First-principles data

HSE06 predicts that In3SbS2 in Fmmm has a computed bandgap energy of 0.0 eV.

HSE06 gives WAg in P4/nmm a computed bandgap energy of 0.0 eV.

HSE06 predicts that LuScTe in P4/nmm has a computed bandgap energy of 0.0 eV.

HSE06 predicts that FrBiBr6 in R-3 ((11-20) in-plane biaxial strain of +2.25%) has a computed bandgap energy of 1.2 eV.

HSE06 gives Ti2Al3 in Fdd2 a computed bandgap energy of 0.0 eV.

HSE06 gives ordered ZnSiP0.5As1.5 in C2 (+3% equibiaxial strain in (001), other strain components zero) a computed bandgap energy of 1.8 eV.

HSE06 predicts that InGaBP3 in P3m1 (+0.5% biaxial strain in the (0001) plane) has a computed bandgap energy of 0.9 eV.

r2SCAN gives MgAg2SiS4 in P-42m a computed bandgap energy of 1.6 eV.

rev-vdW-DF2 predicts that vacancy-ordered double perovskite rubidium hexaiodoplatinate has a computed bandgap energy of 0.2 eV. In the lab, Rb2PtI6 (Fm-3m) shows an optical gap of 1.33 eV (powder).

r2SCAN+D4 predicts that Ba2CN2Br2 in C2/m ((001) in-plane biaxial strain of -0.5%) has a computed bandgap energy of 4.4 eV.

HISS predicts that strontium titanate in R-3 (+3% equibiaxial strain in (10-10), other strain components zero) has a computed bandgap energy of 6.0 eV. Experimentally, unstrained SrTiO3 (perovskite) has a band gap of 3.2 eV (indirect, approximate).

PBEsol predicts that Cs2AgCl7 in I4/mmm has a computed bandgap energy of 0.9 eV.

PBEsol gives ErFe2Si2 in I4/mmm ((001) in-plane biaxial strain of +2%) a computed bandgap energy of 0.0 eV.

HSE03 gives Sc3In3GaN7 in R3m ((0001) in-plane biaxial strain of -0.5%) a computed bandgap energy of 1.5 eV.

HISS gives Ag2NiO2 in R-3m (remark: doubtful: it relaxed to a cell whose proportions differ from the given one's by over 8%) a computed bandgap energy of 0.0 eV. Measurements on Ag2NiO2 (C2/m) find a band gap of 0 eV (a metal, no gap).

r2SCAN gives RbK2H2F in I4/mmm ((001) in-plane biaxial strain of +0.75%) a computed bandgap energy of 4.2 eV.

HSE06 gives ordered Al0.5Ga0.5N in P-4m2 (superlattice, 4/4 stacking) a computed bandgap energy of 3.8 eV.

HSE06 predicts that NaMgBi in R-3m has a computed bandgap energy of 0.7 eV.

DD-PBE0 predicts that 3C-SiC in F-43m (+0.75% shear strain between [110] and [001]) has a computed bandgap energy of 2.3 eV. Experiment gives unstrained SiC (β, sphalerite, F-43m) a band gap of 2.3 eV (298 K).

PBEsol+SOC gives Cd3Se2Te in C2 a computed bandgap energy of 0.0 eV.

r2SCAN predicts that CaHfN2 in I-42d has a computed bandgap energy of 3.0 eV.

PBEsol gives BaCu2Se2 in P-3m1 a computed bandgap energy of 0.5 eV. In experiments on BaCu2Se2 (Pnma), the band gap is 1.63 eV (diffuse reflectance).

GFN1-xTB (tight binding) predicts that germanium-III (under +3.38% shear between [110] and [001]) has a computed bandgap energy of 0.5 eV.

HISS predicts that IrIn6 in P4/mmm ((110) in-plane biaxial strain of +3%) has a computed bandgap energy of 0.0 eV.

r2SCAN+SOC predicts that HfCu3S4 in I-42m (at the lattice parameters of TiCu3S4) has a computed bandgap energy of 0.0 eV.

HSE06 gives HfTiNiSi3 in Amm2 a computed bandgap energy of 0.0 eV.

HSE06 predicts that HgZn2SSe2 in Imm2 has a computed bandgap energy of 1.4 eV.

optB88-vdW predicts that ordered YZn2Al0.5Ga1.5 in C222 has a computed bandgap energy of 0.0 eV.

WC predicts that CdZn2SeTeS in Cm has a computed bandgap energy of 0.4 eV.

HSEsol+SOC gives Cs2K2Cu3Ag in Pmm2 a computed bandgap energy of 0.0 eV.

HSE06 predicts that BaZrN2 in I-42d has a computed bandgap energy of 3.2 eV. Experimentally, BaZrN2 (P4/nmm) has a band gap of 1.97 eV (polycrystal, optical absorption edge).

MS-PBEl gives CoNiGeSi in Pmn2_1 (at the lattice parameters of IrNiGeSi) a computed bandgap energy of 0.0 eV.